{"formula": "GaAlIn2P3As", "sg": "Cm", "xc": "mBEEF", "calculated band gap [eV]": 1.49}
{"formula": "Sc2CuLiS4", "sg": "I-42m", "xc": "PBEsol", "calculated band gap [eV]": 1.73}
{"formula": "V2O5", "sg": "C2/m", "case": "on the lattice of Nb2O5", "xc": "mTASK", "calculated band gap [eV]": 1.52, "measured": "unstrained V2O5 (Pmmn): optical gap = 2.31 eV (powder, diffuse reflectance)"}
{"formula": "Sc2SSeTe", "sg": "P2_1/m", "xc": "vdW-DF2", "calculated band gap [eV]": 0.83}
{"formula": "SnSrO3", "sg": "Imma", "case": "+0.75% shear strain between [010] and [100]", "xc": "vdW-DF-cx", "calculated band gap [eV]": 1.50, "measured": "unstrained SnSrO3 (Pnma): band gap = 4.1 eV"}
{"formula": "AuTi2", "sg": "I4/mcm", "xc": "PBEsol", "calculated band gap [eV]": 0.00}
{"formula": "Be4SO3", "sg": "Amm2", "case": "+1% biaxial strain in the (001) plane", "xc": "PBEsol", "calculated band gap [eV]": 2.91}
{"formula": "ordered Si0.5Ge0.5O2", "sg": "I-4", "case": "1 + 1 superlattice", "xc": "DD-RSH-CAM", "calculated band gap [eV]": 9.86}
{"formula": "NbAu3Se4", "sg": "P-43m", "xc": "TASK", "calculated band gap [eV]": 1.20}
{"formula": "orthorhombic SnS", "sg": "Pnma", "case": "-2.25% uniaxial strain along [010]", "xc": "B3PW91", "calculated band gap [eV]": 1.80, "measured": "unstrained SnS (Pnma): band gap = 1.1 eV"}
{"formula": "vacancy-ordered double perovskite SnCs2Br6", "xc": "HSE06", "calculated band gap [eV]": 2.73}
{"formula": "Al2Ti", "sg": "Cmcm", "xc": "HSE06", "calculated band gap [eV]": 0.00}
{"formula": "Ga3InP3Sb", "sg": "R3m", "case": "+1% biaxial strain in the (0001) plane, other dimensions held", "xc": "HSE06", "calculated band gap [eV]": 0.33}
{"formula": "MnCdSe2", "sg": "Pmm2", "xc": "PBE0", "remark": "not the ground state", "calculated band gap [eV]": 2.05}
{"formula": "TaHfN2", "sg": "I4_1/amd", "xc": "HSE06", "calculated band gap [eV]": 0.00}
{"formula": "half-Heusler PtYSb", "xc": "HSE06", "calculated band gap [eV]": 0.98, "measured": "band gap = 0.16 eV (high-temperature resistivity)"}
{"formula": "InAgTe2", "sg": "I-42m", "xc": "vdW-DF2", "calculated band gap [eV]": 0.54, "measured": "InAgTe2 (I-42d): band gap = 0.95 eV (photoconductivity)"}
{"formula": "SnZrHfSe6", "sg": "R3", "xc": "HISS+SOC", "calculated band gap [eV]": 0.78}
{"formula": "Sn2CdMgP2As2", "sg": "P1", "case": "-1.5% uniaxial strain along [100]", "xc": "HSEsol", "calculated band gap [eV]": 1.29}
{"formula": "InAu6", "sg": "P4/mmm", "xc": "HSE06", "calculated band gap [eV]": 0.00}
{"formula": "HfZrTiSe6", "sg": "P312", "xc": "HISS", "calculated band gap [eV]": 1.04}
{"formula": "NbBiO4", "sg": "P2/c", "xc": "optPBE-vdW", "calculated band gap [eV]": 2.30, "measured": "NbBiO4 (Pnna): optical gap = 3.08 eV (at an unstated temperature, by diffuse reflectance, on a polycrystal)"}
{"formula": "In2S3", "sg": "C2/m", "case": "on the lattice of Sn2S3", "xc": "HSE06", "calculated band gap [eV]": 1.46, "measured": "unstrained In2S3 (β, I41/amd): band gap = 2.0 eV"}
{"formula": "PtSnS2Se2", "sg": "P3m1", "xc": "GW (G0W0 from r2SCAN)", "calculated band gap [eV]": 1.04}
{"formula": "Pd4Au", "sg": "I4/mmm", "xc": "HSEsol", "calculated band gap [eV]": 0.00}
{"formula": "LiBiCl6", "sg": "P312", "xc": "HSE06", "calculated band gap [eV]": 1.76}
{"formula": "ZnCd5Se6", "sg": "P3m1", "case": "on the lattice of Cd5ZnS6", "xc": "BEEF-vdW", "calculated band gap [eV]": 0.81}
{"formula": "A15 IrV3", "sg": "Pm-3n", "case": "+1.5% uniaxial strain along [001]", "xc": "r2SCAN+SOC", "calculated band gap [eV]": 0.00, "measured": "unstrained IrV3 (A15, Pm-3n): band gap = 0 eV (a metal, no gap)"}
{"formula": "ordered InP0.25As0.75", "sg": "Pmm2", "xc": "r2SCAN+D3(BJ)", "calculated band gap [eV]": 0.37}
{"formula": "MgCaSrPSb", "sg": "Cmc2_1", "xc": "DD-r2SCANH", "calculated band gap [eV]": 1.84}
{"formula": "NiRh2Sc", "sg": "P4/mmm", "xc": "PBEsol", "calculated band gap [eV]": 0.00}
{"formula": "cubic perovskite TaLiO3", "xc": "PBEsol0", "calculated band gap [eV]": 4.39, "measured": "TaLiO3 (R3c): band gap = 4.7 eV"}